Simulation summary

MgZnO2 (space group R3m); PET-MAD-S 1.6 (machine-learned potential); volume per atom: 11.8 Å³/atom
Ti2GaGe3 (space group Amm2), under biaxial strain of +2.4% in the (001) plane; r2SCAN+SOC; volume per atom: 16.4 Å³/atom
YTi5Al4 (space group P4/mmm); PET-OMat-S (machine-learned potential); volume per atom: 17.6 Å³/atom
Mg2NiCu (space group Fm-3m); r2SCAN; volume per atom: 14.4 Å³/atom
Mg3Sc4Rh (space group P4/mmm); r2SCAN; volume per atom: 21.7 Å³/atom
NbOCl2Br (space group C2/m); HSE06+D3(BJ); volume per atom: 23.3 Å³/atom
Hf2TaNb3N6 (space group R32); r2SCAN; volume per atom: 10.9 Å³/atom
KS8 (space group I-4m2); r2SCAN+D4; volume per atom: 28.3 Å³/atom
LaAuSb2 (space group P4/nmm); BLYP; volume per atom: 29.0 Å³/atom; vs experimental value: volume 25.66 Å³/atom (diffraction)
AgAl3As2Se2 (space group P-4m2); r2SCAN+D3(BJ)-ATM; volume per atom: 23.5 Å³/atom
hcp Au (space group P63/mmc); BEEF-vdW; volume per atom: 18.7 Å³/atom; vs experimental value: volume 17.77 Å³/atom (diffraction)
MgAl2Se4 (space group I-4); vdW-DF3-opt2; volume per atom: 25.3 Å³/atom